First-principles data

formula  space group  method  result  observed
C10H5BrF6O3S  P-1  r2SCAN+rVV10  E(VB) − E(VB−1) 0.14 eV  -
C10H26Cl2MgN6O8  P-1  r2SCAN+rVV10  volume per atom 9.0 Å^3/atom  volume = 10.10 Å³/atom (293 K, diffraction)